Simulation summary

r2SCAN+U gives Al₂FeO₄ (I4₁/amd) a volume of 10 Å³/atom. As measured, Al2FeO4 (Fd-3m) has a volume of 9.69 Å³/atom (diffraction).
HSE06 hybrid DFT predicts that NaSCN (Pnma) has a computed least direct gap of 5.44 eV.